NiSi2 (Fm-3m), -2.25% uniaxial strain along [110], other dimensions held
functional: DFT (r2SCAN)
near-Fermi-level density of states (DOS, window half-width ≈ 0.2 eV): 0.275 states/eV per atom
average Fermi velocity: 6.516 10⁵ m/s

rock salt MgS (Fm-3m)
functional: optB88-vdW
calculated minimum direct energy gap: 3.516 eV

L10 CuAu (P4/mmm), (001) biaxial strain, ε = -1%
functional: DFT-PBE
near-Fermi-level density of states (DOS, window half-width ≈ 0.2 eV): 0.316 states/eV per atom
average Fermi velocity: 10.88 10⁵ m/s

SnCuO2, sheet
functional: DFT (r2SCAN)
wavenumber of the lowest-lying optical phonon at the Brillouin zone centre (negative if imaginary): 159.0 cm-1

BC2N (P2221), at 6 GPa
functional: PET-MAD-S 1.6+D3(BJ) (machine-learned potential)
V/N: 5.7 Å^3/atom

MnFeCoNi (Pmm2), +0.8% uniaxial strain along [100]
functional: MEAM (force field)
V/N: 11.5 Å^3/atom

gamma-GaSe (R3m)
functional: rev-vdW-DF2
electron band mass: 0.10 m₀
experimental value: GaSe (phase not stated): electron mass 0.17 m_e (in the basal plane, direct-gap conduction band minimum)

orthorhombic Zr2LaNaO6 (Pmm2), at a pressure of 9 GPa
functional: DFT-PBE
maximum first-shell bond length around lanthanum: 2.705 angstrom
volume change: -6.027 %

rhombohedral Sc2BaB2O7 (R32)
functional: r²SCAN+rVV10
V/N: 17.7 Å^3/atom

trigonal In3Sb2As (P3m1), +2.25% [0001]/[11-20] shear strain
functional: DFT-PBE
total energy per atom referenced to zero strain: 0.969 meV/atom
shear stress: 0.403 GPa

ScTlS2 (P63/mmc), +2.4% biaxial strain in the (10-10) plane
functional: DFT-PBE
remark: doubtful
static relative permittivity: 45.9

monoclinic ScB7N8 (Cm), uniaxially strained by +3% along [010]
functional: PBE+D3(BJ)
V/N: 9.6 Å^3/atom

cubic TiBiLa2O6 (Fm-3m)
functional: PET-OMat-S (machine-learned potential)
V/N: 14.9 Å^3/atom

zinc-blende InSb (F-43m)
functional: DFT (LDA)
polycrystalline shear modulus in the Voigt-Reuss-Hill approximation: 21.62 GPa
Young's modulus E in the Hill approximation: 56.23 GPa
second-order elastic constant C11: 65.88 GPa
second-order elastic constant C12: 37.47 GPa
second-order elastic constant C44: 28.66 GPa
Poisson's ratio νH in the Hill approximation: 0.300
experimental value: shear modulus 22.1 GPa (isotropic average of measured elastic constants), Young's modulus 61.9 GPa (zincblende, isotropic polycrystal average), C11 67.2 GPa (single crystal, 298 K, adiabatic), C12 36.7 GPa (ZnS type, single crystal, adiabatic), C44 30.2 GPa (single crystal, 300 K), Poisson's ratio 0.27 (sphalerite)

orthorhombic Sn2HfBa3O9 (Cmmm)
functional: DFT-PBEsol
E_form: -2.72 eV per atom

orthorhombic Ti2SiGe3 (C2221)
functional: revPBE
near-Fermi-level density of states (DOS, window half-width ≈ 0.4 eV): 0.362 states/eV per atom

tetragonal Al2GaAs3 (I-4m2)
functional: DFT-PBE
a: 4.062 angstrom
c: 17.18 angstrom
density: 4.083 g/cm³
mean nearest-neighbor separation: 2.482 angstrom
shortest center-to-vertex distance in the Al coordination polyhedron: 2.480 angstrom
maximum first-shell bond length around aluminum: 2.483 angstrom

wurtzite MgO (P63mc), uniaxially strained by +0.8% along [0001]
functional: rigid-ion Morse (force field)
remark: without LO-TO splitting
highest optical phonon frequency at Γ: 612 cm-1
experimental value: unstrained MgO (rocksalt, Fm-3m): highest zone-centre phonon 401 cm⁻¹ (powder, IR absorption)

hexagonal TiN (P63/mmc), fixed MoN cell
functional: DFT-PBE
magnetization M: 0.14 μB/atom

tetragonal Al2GaInN4 (P-42m), uniaxially strained by -2% along [100]
functional: PET-OMat-S (machine-learned potential)
total energy per atom referenced to zero strain: 2.345 meV/atom
longitudinal stress in uniaxial tension (+) or compression (−): -3.025 GPa

Si2AsP, isolated sheet, biaxial strain ε∥ = +1%
functional: DFT-PBE
total energy per atom referenced to zero strain: 1.786 meV/atom
average in-plane stress (tensile positive): 0.942 N/m

wurtzite CdSe (P63mc)
functional: PBE+D3(BJ)
a: 4.327 angstrom
c: 7.071 angstrom
density: 5.544 g/cm³
mean nearest-neighbor separation: 2.649 angstrom
shortest interatomic distance involving Cd: 2.649 angstrom
experimental value: a = 4.3, c = 7.02 Å (hexagonal, single crystal), density 5.6738 g/cm³ (wurtzite, 298 K, X-ray density)

monoclinic Ni2BaAs2 (C2/m), (001) biaxial strain, ε = +1.6%
functional: PBE+SOC
near-Fermi-level density of states (DOS, window half-width ≈ 0.2 eV): 0.712 states/eV per atom

tetradymite-type Sb2SeTe2, (0001) biaxial strain, ε = +3%
functional: MACE-MPA-0+D3(BJ) (machine-learned potential)
remark: without LO-TO splitting
highest optical phonon frequency at Γ: 170 cm-1
experimental value: unstrained Sb2SeTe2 (rhombohedral tetradymite-type, R-3m): highest zone-centre phonon 168 cm⁻¹ (300 K, polarised micro-Raman)

orthorhombic GaLaSe3 (Imma)
functional: PET-OMAD-S (machine-learned potential)
V/N: 24.8 Å^3/atom

monoclinic Al8C3Ge3 (C2/m)
functional: DFT-PBEsol
average Ge-site bond length (first coordination sphere): 2.524 angstrom

orthorhombic TaGa (Cmmm), +3% uniaxial deformation along [010], cell otherwise fixed
functional: MACE-MPA-0 (machine-learned potential)
wavenumber of the lowest-lying optical phonon at the Brillouin zone centre (negative if imaginary): 46.94 cm-1

orthorhombic NbTiSi4 (F222)
functional: DFT-PBE
a: 4.822 angstrom
b-axis lattice constant: 8.342 angstrom
c: 8.624 angstrom
density: 4.846 g/cm³
mean nearest-neighbor separation: 2.550 angstrom
shortest center-to-vertex distance in the Si coordination polyhedron: 2.531 angstrom

monoclinic Ru2GeSi (P21/m)
functional: MACE-MPA-0 (machine-learned potential)
polycrystalline shear modulus in the Voigt-Reuss-Hill approximation: 106.0 GPa
Young's modulus E in the Hill approximation: 269.0 GPa

trigonal WMoSe4 (P-3m1)
functional: rev-vdW-DF2
a: 3.302 angstrom
c: 26.19 angstrom
density: 7.998 g/cm³
mean nearest-neighbor separation: 2.540 angstrom

Sn2Si3Ge5 (I-4m2)
functional: MACE-MPA-0 (machine-learned potential)
V/N: 24.4 Å^3/atom

tetragonal ZrPbO2Se (P4/mmm)
functional: MACE-MPA-0 (machine-learned potential)
bulk elastic modulus: 101 GPa